Simulation summary

## LaWB4 (space group Pbam, #55)
Boltzmann equation in the hybrid HSE06 results
remark: k-mesh untested
highest-to-lowest directional ratio of lattice thermal conductivity κ_l at 300 K obtained by solving the BTE with HSE06: 2.79
lattice thermal conductivity along the least conductive direction at 300 K (BTE, HSE06): 19.11 W/m-K
HSE06 lattice thermal conductivity κ_lat at 300 K, averaged over x, y and z: 32.8 W/m-K

## Ca5V3O13 (space group P63/m)
Boltzmann equation in the hybrid HSE06 results
remark: without scattering by spins
highest-to-lowest directional ratio of lattice thermal conductivity κ_l at 300 K obtained by solving the BTE with HSE06: 1.18
lattice thermal conductivity along the least conductive direction at 300 K (BTE, HSE06): 1.85 W/m-K
HSE06 lattice thermal conductivity κ_lat at 300 K, averaged over x, y and z: 2 W/m-K

## Mg6ZnVO8 (space group P4/mmm, #123)
Boltzmann equation in the hybrid HSE06 results
remark: without scattering by spins
highest-to-lowest directional ratio of lattice thermal conductivity κ_l at 300 K obtained by solving the BTE with HSE06: 1.16
lattice thermal conductivity along the least conductive direction at 300 K (BTE, HSE06): 20.03 W/m-K
HSE06 lattice thermal conductivity κ_lat at 300 K, averaged over x, y and z: 22.21 W/m-K

## SrV2O5 (space group Pmmn)
Boltzmann equation in the hybrid HSE06 results
remark: without scattering by spins
highest-to-lowest directional ratio of lattice thermal conductivity κ_l at 300 K obtained by solving the BTE with HSE06: 2.12
lattice thermal conductivity along the least conductive direction at 300 K (BTE, HSE06): 4.09 W/m-K
average lattice thermal conductivity at 300 K from the Boltzmann transport equation (HSE06): 6.40 W/m-K
orientation-averaged phonon thermal conductivity at 300 K for a crystallite size of 20 nm, calculated with the HSE06 hybrid functional: 3.2 W/m-K

## NiSiO3 (space group C2/c)
Boltzmann equation in the hybrid HSE06 results
remark: without scattering by spins
highest-to-lowest directional ratio of lattice thermal conductivity κ_l at 300 K obtained by solving the BTE with HSE06: 2.48
lattice thermal conductivity along the least conductive direction at 300 K (BTE, HSE06): 3.26 W/m-K
average lattice thermal conductivity at 300 K from the Boltzmann transport equation (HSE06): 5.09 W/m-K
orientation-averaged phonon thermal conductivity at 300 K for a crystallite size of 20 nm, calculated with the HSE06 hybrid functional: 3 W/m-K

## Mg4CuAg3Sb4 (space group P-43m, #215)
Boltzmann equation in the hybrid HSE06 results
remark: without scattering by electrons; metallic, and in good metals electrons carry most of the heat; the lattice part leaves out scattering by electrons, so may be too high
highest-to-lowest directional ratio of lattice thermal conductivity κ_l at 300 K obtained by solving the BTE with HSE06: 1.00
lattice thermal conductivity along the least conductive direction at 300 K (BTE, HSE06): 2.45 W/m-K
average lattice thermal conductivity at 300 K from the Boltzmann transport equation (HSE06): 2.45 W/m-K

## Ca5VO6 (space group C2/m, #12)
Boltzmann equation in the hybrid HSE06 results
remark: without scattering by spins
highest-to-lowest directional ratio of lattice thermal conductivity κ_l at 300 K obtained by solving the BTE with HSE06: 1.16
lattice thermal conductivity along the least conductive direction at 300 K (BTE, HSE06): 14.87 W/m-K
HSE06 lattice thermal conductivity κ_lat at 300 K, averaged over x, y and z: 15.9 W/m-K

## Tl2VO3 (space group Pnma)
Boltzmann equation in the hybrid HSE06 results
remark: without scattering by spins
highest-to-lowest directional ratio of lattice thermal conductivity κ_l at 300 K obtained by solving the BTE with HSE06: 2.68
lattice thermal conductivity along the least conductive direction at 300 K (BTE, HSE06): 0.42 W/m-K
HSE06 lattice thermal conductivity κ_lat at 300 K, averaged over x, y and z: 0.67 W/m-K

## WTe7O24 (space group R-3)
Boltzmann equation in the hybrid HSE06 results
highest-to-lowest directional ratio of lattice thermal conductivity κ_l at 300 K obtained by solving the BTE with HSE06: 1.45
lattice thermal conductivity along the least conductive direction at 300 K (BTE, HSE06): 27.80 W/m-K
avg. phonon linewidth/frequency (300 K, BTE, HSE06): 0.80 %
HSE06 lattice thermal conductivity κ_lat at 300 K, averaged over x, y and z: 31.9 W/m-K

## FeSn2SbO8 (space group P2)
Boltzmann equation in the hybrid HSE06 results
remark: without scattering by spins
highest-to-lowest directional ratio of lattice thermal conductivity κ_l at 300 K obtained by solving the BTE with HSE06: 1.27
lattice thermal conductivity along the least conductive direction at 300 K (BTE, HSE06): 15.86 W/m-K
HSE06 lattice thermal conductivity κ_lat at 300 K, averaged over x, y and z: 18.4 W/m-K

## wolframite-type nickel tungstate
Boltzmann equation in the hybrid HSE06 results
remark: without scattering by spins
highest-to-lowest directional ratio of lattice thermal conductivity κ_l at 300 K obtained by solving the BTE with HSE06: 1.85
lattice thermal conductivity along the least conductive direction at 300 K (BTE, HSE06): 5.68 W/m-K
HSE06 lattice thermal conductivity κ_lat at 300 K, averaged over x, y and z: 7.8 W/m-K

## Gd2HfO5 (space group Cmcm, #63)
Boltzmann equation in the hybrid HSE06 results
remark: without scattering by spins
highest-to-lowest directional ratio of lattice thermal conductivity κ_l at 300 K obtained by solving the BTE with HSE06: 1.65
lowest principal lattice thermal conductivity κ_lat at T = 300 K with the HSE06 hybrid functional: 7.10 W/m-K
average lattice thermal conductivity at 300 K from the Boltzmann transport equation (HSE06): 9.72 W/m-K

## MgVO3 (space group Cmcm, #63)
Boltzmann equation in the hybrid HSE06 results
remark: without scattering by spins
highest-to-lowest directional ratio of lattice thermal conductivity κ_l at 300 K obtained by solving the BTE with HSE06: 1.31
lattice thermal conductivity along the least conductive direction at 300 K (BTE, HSE06): 12.79 W/m-K
HSE06 lattice thermal conductivity κ_lat at 300 K, averaged over x, y and z: 15.2 W/m-K

## Cu3Nb2O8 (space group P-1)
Boltzmann equation in the hybrid HSE06 results
remark: without scattering by spins
highest-to-lowest directional ratio of lattice thermal conductivity κ_l at 300 K obtained by solving the BTE with HSE06: 2.79
lattice thermal conductivity along the least conductive direction at 300 K (BTE, HSE06): 3.21 W/m-K
HSE06 lattice thermal conductivity κ_lat at 300 K, averaged over x, y and z: 6.6 W/m-K
lab value: thermal conductivity = 6.1 W/(m K) (polycrystal, 95% dense, 295 K, xenon flash)